Computed values

Measurements on unstrained In (I4/mmm) find a plasma energy of 10.9 eV (unrestricted Drude plus two-Lorentz fit). Within r²SCAN, face-centered tetragonal In ((110) plane strained biaxially by +1.5%) is found to have a N(E) within ~0.2 eV of EF of 0.405 states/eV per atom, a mean carrier speed at the Fermi energy of 16.20 10⁵ m/s, a polarization-averaged intraband plasma energy of 10.68 eV, a bulk resistivity × MFP, directional mean of 7.377 10⁻¹⁶ Ω m² and an average in-plane normal stress (+ tensile, − compressive) of -0.011 GPa. Within PBEsol on HSE06 bands + SOC, tetragonal ordered Mg₀.₅Zn₀.₅O [P4/mmm] ((001) plane strained biaxially by +1.2%) (remark: doubtful) is found to have an orientation-averaged electron mobility at 300 K of 284.4 cm²/Vs, a 300 K electron mobility averaged within the strain plane of 281.9 cm²/Vs and a 300 K electron mobility, perpendicular to the plane of strain of 289.3 cm²/Vs.